First-principles data

According to revPBE, the cubic CdTe (110) surface (4.7-Å-thick slab) has a computed band-gap energy of 2.23 eV. Experimentally, bulk CdTe (F-43m) has a band gap of 1.5 eV (bulk). According to PBE0@PBE, the t-ZrO$_{2}$ (100) surface (5.4-Å-thick slab) has a computed band-gap energy of 5.12 eV. Experiment gives bulk ZrO2 (tetragonal, P42/nmc) a band gap of 5.8 eV. At the DFT (LDA) level, the (11-20) surface of Sr2CaF6 (P-3m1) (5.9 Å film) shows a computed band-gap energy of 5.49 eV. According to DFT-PBE, Mo$_{6}$CoIr (Pm$\bar{3}$) has a computed band-gap energy of 0.00 eV. At the DFT-PBE level, the (110) surface of chalcopyrite CuGaSe2 (I-42d) (6.0 Å film) shows a computed band-gap energy of 0.77 eV. Measurements on bulk CuGaSe2 (I-42d) find a band gap of 1.7 eV (experimental value quoted from Samanta). At the HSE06+D4 level, Mg$_{2}$CdZn$_{3}$O$_{6}$ (P31m) shows a computed band-gap energy of 2.83 eV. According to HSE06+D3(BJ), InGa$_{2}$Al$_{2}$As$_{5}$ (R3m) has a computed band-gap energy of 0.96 eV. At the HSE06@PBE level, the zinc-blende GaP (110) surface (F$\bar{4}$3m) (3.9-Å-thick slab) shows a computed band-gap energy of 2.62 eV. In the lab, bulk GaP (zincblende, F-43m) shows a band gap of 2.25 eV (300 K). At the DFT-PBEsol level, the Ti$_{3}$TaNi$_{2}$Al$_{6}$ (100) surface (P2/m) (13.5-Å-thick slab) shows a computed band-gap energy of 0.00 eV. At the HSE03 level, ScGaN$_{2}$ (P3m1) shows a computed band-gap energy of 3.15 eV. At the vdW-DF level, Mg$_{9}$ZnCd$_{2}$O$_{12}$ (C2/m) shows a computed band-gap energy of 2.67 eV. According to PBE0@PBE, a two-dimensional (2D) nanosheet of 4H-SnS$_{2}$ (P6$_{3}$mc) (3L) has a computed band-gap energy of 2.86 eV. In experiments on bulk SnS2 (4-layer polytype, P63mc), the band gap is 2.22 eV (optical absorption). According to r2SCAN+D3(BJ), AlB$_{3}$N$_{2}$P$_{2}$ (P2$_{1}$/m) has a computed band-gap energy of 1.26 eV. At the HSE06@PBE level, InGaP$_{2}$ (P3m1) shows a computed band-gap energy of 1.35 eV. Experiment gives Ga0.5In0.5P (alloy, F-43m) a band gap of 1.9 eV (298 K, direct, disordered, lattice-matched to GaAs, spectroscopic ellipsometry). At the DFT-r2SCAN level, Al$_{2}$Cl$_{3}$F$_{3}$ (Fmmm) shows a computed band-gap energy of 3.14 eV. At the DFT-PBE level, the Pt$_{2}$Ni$_{3}$Cu (001) surface (P2/m) (18.7-Å-thick slab) shows a computed band-gap energy of 0.00 eV.